Computed values

[PET-OMat-S (machine-learned potential)] wurtzite ZnS (space group #186), at 4 GPa: volume = 19.2 Å³ per atom [observed: ZnS (P63mc) at ambient pressure: volume = 19.81 Å³/atom (diffraction)]
[r2SCAN] ZnPd₂Hf (space group #194): volume = 16.7 Å³ per atom
[PET-OMAD-S (machine-learned potential)] PtLi₂O₃ (space group #12): volume = 9.2 Å³ per atom
[MACE-MPA-0 (machine-learned potential)] Ga₂InN₂Sb (space group #8): volume = 20.1 Å³ per atom
[r2SCAN] CdZn₃O₂S₂ (space group #5): volume = 16.3 Å³ per atom
[GFN1-xTB (tight binding)] B4P3Sb (space group Amm2): volume = 13.1 Å³ per atom
[PBEsol] InAlPSb (space group Pmm2), -2% biaxial strain in the (001) plane: volume = 26.3 Å³ per atom
[r2SCAN+D3(BJ)-ATM] Ga₂ZnAuLa (space group #119): volume = 19.9 Å³ per atom
[MACE-MPA-0 (machine-learned potential)] CoBa₃O₆ (space group #12): volume = 16.3 Å³ per atom
[HSEsol] IrB (space group P63/mmc): volume = 10.1 Å³ per atom
[r2SCAN+SOC] InAuPd₄ (space group #12), at 9 GPa: volume = 15.2 Å³ per atom
[MACE-MPA-0+D3(BJ) (machine-learned potential)] ZrSe₂Br₂ (space group #12), -3.6% biaxial strain in the (001) plane (remark: doubtful: it relaxed to a cell whose proportions differ from the given one's by over 8%): volume = 25.9 Å³ per atom